Relaxed structures from a DFT study of InGaZnO4 (R3m) with Ta on 11.1% of the Ga sites (1.4×10²¹ cm⁻³); crystal with Ga and Zn in separate layers, periodic array of neutral dopants, at the undoped r2SCAN lattice

They can include metastable forms, forms that only their symmetry keeps from distorting, and reference structures, such as a clean host or a free molecule. Many lattices were held, and may come from another functional.

A doped cell at another concentration (Ga3In4TaZn4O16, net moment 0.6 μB), relaxed in r2SCAN on the undoped crystal's lattice:
{"group": "R3m", "cell": {"a": 6.621, "c": 25.765}, "sites": [["Ga", "9b", 0.0045, 0.5023, 0.0682], ["In", "3a", 0, 0, 0.2859], ["In", "9b", 0.0048, 0.5024, 0.2822], ["O", "3a", 0, 0, 0.1476], ["O", "3a", 0, 0, 0.403], ["O", "3a", 0, 0, 0.5744], ["O", "3a", 0, 0, 0.992], ["O", "9b", 0.1668, 0.3336, 0.7358], ["O", "9b", 0.1676, 0.3352, 0.9111], ["O", "9b", 0.1687, 0.3374, 0.4773], ["O", "9b", 0.169, 0.338, 0.3269], ["Ta", "3a", 0, 0, 0.069], ["Zn", "3a", 0, 0, 0.4987], ["Zn", "9b", 0.0082, 0.5041, 0.5031]]}

A doped cell at another concentration (3 Ga, 4 In, 16 O, 1 Ta and 4 Zn atoms, net moment 0.9 μB), relaxed in r2SCAN on the undoped crystal's lattice:
28
Lattice="-3.3106 5.7342 0 6.6213 0 0 0 -3.8228 -8.5883" pbc="T T T"
Zn -1.614 -0.979 -8.568
O 1.544 1.02 -8.071
O 0.063 -1.948 -8.008
O 3.318 -1.886 -8.043
O -1.673 0.937 -8.043
Ga 0.063 -1.948 -6.065
O 5.03 -0.993 -6.092
O 1.746 -0.9 -6.091
Ta 1.404 1.101 -6.086
O 3.308 1.805 -6.091
O -0.223 2.04 -6.075
Ga 3.359 -1.822 -6.049
Ga -1.709 0.869 -6.049
O 1.556 1.013 -4.127
O 4.953 0.956 -4.095
O -0.006 3.834 -4.095
O 3.356 3.796 -4.146
In 4.966 -0.956 -3.061
In 1.642 -0.968 -3.018
In 3.314 1.928 -3.018
In -0.052 1.942 -2.939
O -0.012 -0.01 -1.986
O 3.278 0.019 -2.031
O 1.658 2.883 -1.986
O -1.683 2.883 -1.933
Zn 3.168 0.083 -0.116
Zn 0.013 -0.014 -0.043
Zn 1.674 2.863 -0.043

A doped cell (8 Ga, 9 In, 36 O, 1 Ta and 9 Zn atoms, net moment 0.8 μB), relaxed in r2SCAN on the undoped crystal's lattice:
63
Lattice="-4.966 8.6013 0 9.932 0 0 4.966 -0.9557 -8.5883" pbc="T T T"
Zn 8.28 -0.953 -8.574
Zn 6.619 1.916 -8.586
Zn 4.96 4.775 -8.583
O 3.297 3.815 -8.063
O 8.251 6.673 -8.052
O 4.966 0.942 -8.019
O 8.281 0.961 -8.033
O 11.583 0.967 -8.032
O 6.637 3.841 -8.028
O 9.936 3.82 -8.041
O 1.637 6.701 -8.03
O 4.989 6.698 -8.028
Ga 4.978 0.97 -6.056
Ga 8.267 0.953 -6.069
O 3.322 1.92 -6.086
O 6.618 1.935 -6.078
O 9.926 1.911 -6.071
Ga 3.285 3.809 -6.066
Ga 10.012 3.779 -6.054
Ga 6.583 3.855 -6.063
O 4.894 4.738 -6.086
O 8.363 4.692 -6.069
O 1.665 4.79 -6.09
Ga 4.977 6.641 -6.065
Ta 8.112 6.592 -6.072
Ga 1.668 6.699 -6.064
O -0.064 7.614 -6.095
O 3.327 7.633 -6.085
O 6.595 7.769 -6.065
Ga 11.588 1.052 -6.049
O 4.954 0.925 -4.116
O 1.66 0.957 -4.089
O 8.28 0.959 -4.126
O -0.003 3.83 -4.095
O 3.289 3.81 -4.101
O 6.65 3.848 -4.118
O -1.674 6.677 -4.114
O 1.62 6.701 -4.124
O 4.999 6.701 -4.123
In 6.621 1.915 -3.075
In 4.967 4.776 -3.072
In 3.309 7.648 -3.09
In 3.307 1.915 -3.017
In 9.932 1.915 -3.033
In 1.651 4.775 -3.039
In 0.013 7.655 -2.989
In 6.594 7.666 -2.964
In 8.279 4.743 -2.944
O 3.313 -0.015 -1.963
O 6.641 0.009 -2.001
O 9.895 0.002 -1.976
O 8.269 2.831 -1.968
O 1.647 2.871 -1.959
O 4.978 2.868 -1.999
O -0.004 5.746 -1.971
O 3.315 5.75 -2.021
O 6.617 5.742 -1.981
Zn 6.561 0.059 -0.081
Zn 3.323 5.65 -0.097
Zn 0.026 0.026 -0.04
Zn 4.965 2.867 -0.037
Zn 8.279 2.861 -0.008
Zn 6.62 5.738 -0.013
